DFT results

crystal; space group; case; method; remark; result; lab value
tantalum vanadium carbide Ta2VC3; I4/mmm, tetragonal; (110) face, 8.7 Å film; WC; doubtful: the k-mesh, or the interpolation on it, may be too coarse; density of states within about 0.2 eV of the Fermi level 0.469 states/eV per atom; -
magnesium cadmium chloride MgCd2Cl6; P-31m, trigonal; free-standing 2D crystal, 3 layers; r2SCAN+D3(BJ); -; cleavage energy 0.20 J/m2; -
aluminum tantalum oxide AlTaO4; C2/m, monoclinic; -; DFT (r2SCAN); -; "lattice constant a 12.14 Å; lattice constant b 3.781 Å; lattice constant c 6.463 Å; density 6.390 g/cm³; mean distance to the nearest neighbour 1.864 Å; β of the conventional cell 107.7 °"; "a = 12.135, b = 3.776, c = 6.449 Å (database entry for the structure in Z. Anorg. Allg. Chem. 596, on the paper's own axes); AlTaO4 (alumotantite, Pbcn): density = 7.47 g/cm³"
(110)-oriented L10 CoPt surface; -; 9.4 Å film; DFT (PBEsol); -; "density of states within about 0.2 eV of the Fermi level 1.405 states/eV per atom; spin polarisation near the Fermi level -70.78 %; largest spin moment on one atom 2.083 μB"; -